CdHgZn2Se4 (Cm), -2% uniaxial strain along [100]
functional: GGA-PBEsol
atomic volume: 25.1 Å³ per atom

CuAlCo3W (I4/mmm, No. 139)
functional: HSE12s
remark: doubtful: the cell isn't fully relaxed
calculated band-gap energy: 0.00 eV

SnZr4C2As (P-6m2, No. 187)
functional: r²SCAN
lattice parameter a: 3.431 angstrom
c-axis length: 13.59 angstrom
mass per unit volume: 6.984 g/cm³
⟨d_NN⟩: 2.485 angstrom

Ir2Ru (P-3m1, No. 164)
functional: optB88-vdW
atomic volume: 14.4 Å³ per atom

MoZrN2 (P-6, No. 174)
functional: GGA-PBEsol
formation energy from the elements: -1.18 eV/atom

ZnMn3C (Pm-3m, No. 221), biaxially strained by +1.2% in the (110) plane
functional: HSE
total magnetic moment per atom: 2.21 μ_B/atom
experiment: unstrained ZnMn3C (perovskite, Pm-3m): saturation moment per atom = 0.948 μB (printed per Mn atom)

VAgLiKTe4 (I-4, No. 82)
functional: GGA-PBEsol
G_H: 4.75 GPa
aggregate Young's modulus Y (VRH): 13.26 GPa
elastic stiffness coefficient c11: 41.13 GPa
elastic stiffness coefficient c12: 27.37 GPa
elastic stiffness coefficient c13: 17.91 GPa
elastic stiffness coefficient c33: 17.78 GPa

TaHf3CN3 (Pm-3m, No. 221)
functional: SevenNet-l3i5 (machine-learned potential)
minimum optical phonon frequency ω_min at the Γ point (imaginary modes negative): 108.4 cm-1

herzenbergite (SnS)
functional: r²SCAN50
calculated smallest direct gap: 3.654 eV
experiment: smallest direct gap = 1.28 eV (orthorhombic puckered-layer (Pmcn), 300 K, polarized reflection/transmission)

LuScTa2O8 (C2)
functional: WC
remark: doubtful
average electron effective mass: 1.44 m_e

MgP2 (I4122)
functional: GGA-PBEsol
average electron effective mass: 0.19 m_e

InPdCa2 (P4/mmm, No. 123)
functional: LDA
electronic DOS in a window of about ±0.2 eV centered on the Fermi energy: 0.498 states/eV per atom